Computed values

1. spinel LiTi<sub>2</sub>O<sub>4</sub> (#227): optB86b-vdW (remark: the same as without the splitting, since it is a metal in optB86b-vdW) highest Γ-point phonon frequency including LO-TO splitting 626 cm⁻¹
2. Cs2Hg6S7 (P42nm): BLYP unit cell dimension a 14.797 Å, c 4.374 Å; vs measured: a = 14.063, c = 4.189 Å (215 K, diffraction)
3. ZrB12 (Fm-3m): optB86b-vdW aggregate shear modulus 205 GPa, isotropic Young's modulus 475 GPa, effective isotropic Poisson ratio 0.160, elastic modulus C<sub>11</sub> 434 GPa, elastic modulus C<sub>12</sub> 133 GPa, elastic modulus C<sub>13</sub> 133 GPa; vs measured: C11 = 443 GPa (low-temperature measurement), C12 = 129 GPa (low-temperature measurement)
4. sylvanite (AgAuTe<sub>4</sub>): PBE0 B<sub>0</sub> 29 GPa; vs measured: bulk modulus = 41.1 GPa (low-pressure monoclinic P2/c, single crystal, 300 K, high-pressure XRD)
5. spinel nickel chromite (#227): vdW-DF2 average volume per atom 11.0 Å³/atom; vs measured: volume = 10.24 Å³/atom (302 K, diffraction)
6. orthorhombic silicon diselenide (#72), r2SCAN+rVV10 optimized structure: G0W0 and the Bethe-Salpeter equation, for the lowest exciton, which may be dark or indirect (remark: estimated for the indirect exciton, with the direct one at 3.26 eV) calculated optical gap 3.02 eV; vs measured: SiSe2 (phase not stated): band gap = 2.4 eV
7. rock-salt rubidium fluoride (#225): PET-OMAD, Reuss's bound at 300 K, on a structure that the potential relaxed and DFT didn't B<sub>0</sub> 23 GPa; vs measured: bulk modulus = 30.1 GPa (4.2 K)
8. thiospinel zinc thiochromite: rVV10 Cr spin moment 2.59 Bohr magnetons